First-principles data

Experiment gives unstrained Bi2Te2Se (kawazulite, rhombohedral tetradymite-type, R-3m) a band gap of 0.3 eV (single crystal, 295 K, infrared reflectance with Kramers-Kronig analysis). PBE+D3(BJ) gives Bi₂Te₂Se (R3m, rhombohedral) (+1.6% uniaxial strain parallel to [11̄00]) a calculated smallest direct gap of 0.330 eV.
HSE06@PBE gives Mg₆WTeO₁₂ (R3̄, rhombohedral) a calculated smallest direct gap of 5.366 eV.
Experiment gives ZnO (wurtzite, P63mc) a band gap of 3.37 eV (bulk). PBE predicts that ZnO (P42/mnm) has a calculated smallest direct gap of 0.737 eV.
GW (G0W0 from LDA) gives tetragonal PbTiO3 (P4mm) a calculated smallest direct gap of 3.751 eV.
In experiments on YNbO4 (monoclinic fergusonite, C2/c), the band gap is 4.56 eV (powder, 300 K, diffuse reflectance). SCAN gives YNbO4 (P21/c) a calculated smallest direct gap of 2.608 eV.
PBE gives SrPbTi₂O₆ (Amm2, orthorhombic) (ε_biax = -3% in the (001) plane, all other strains zero) a calculated smallest direct gap of 1.716 eV.
vdW-DF-cx predicts that CaCl2-type CaBr₂ ((100) plane strained biaxially by +1.2%) has a calculated smallest direct gap of 4.478 eV.
PBEsol predicts that W₃MoSe₆Te₂ (Pmm2, orthorhombic) (-1% uniaxial strain parallel to [001]) has a calculated smallest direct gap of 0.809 eV.
PBEsol predicts that Al₅GaN₆ (P31m, trigonal) (-4.5% axial strain along [0001] at fixed cross-section) has a calculated smallest direct gap of 3.825 eV.
revPBE gives In₃AlN₄ (P4̄3m, cubic) a calculated smallest direct gap of 0.491 eV.
Experimentally, unstrained Ga0.5In0.5P (alloy, F-43m) has a band gap of 1.9 eV (298 K, direct, random alloy (disordered Ga/In)). HSE06@PBE predicts that chalcopyrite InGaP₂ ((001) plane strained biaxially by -3%) has a calculated smallest direct gap of 2.062 eV.
r2SCAN gives CsKCl₂ (Cmcm, orthorhombic) a calculated smallest direct gap of 5.207 eV.